When the Li-Ni compound LiNi (R-3m) (using the MgNi cell parameters) is calculated with MS0, the net spin moment is 0.34 μB/atom.
We ran r²SCAN on Er2SbSe (R-3m) and found that its net spin moment is 1.26 μB/atom.
When the Mn-Pd-Pt compound MnPd2Pt (P4/mmm) is calculated with revTPSS, the net spin moment is 1.10 μB/atom.
When the V-Fe-Ir-Pt compound VFeIrPt (Pmmm) is calculated with LDA (VWN) (remark: doubtful), the net spin moment is 0.33 μB/atom.
Measurements on unstrained Ni0.5Pt0.5 (alloy, Fm-3m) find a saturation moment per atom of 0.22 μB (average moment per atom). We ran PBEsol+SOC on the Pt-Ni compound PtNi (R-3m) (using the CuNi cell parameters) and found that its net spin moment is 0.37 μB/atom.
We ran vdW-DF-cx on CaRuO4 (calcium ruthenium oxide) (I4_1/a) (+0.5% equibiaxial strain in (001)) and found that its net spin moment is 0.00 μB/atom.
We ran HSE on AlB2-type B2Cr (P6/mmm) (+2.25% shear, axes [1-100] and [11-20]) and found that its net spin moment is 0.78 μB/atom.
We ran DFT-LDA on the Ni-Mn-Cu compound Ni4Mn3Cu (Fmm2) and found that its net spin moment is 1.40 μB/atom.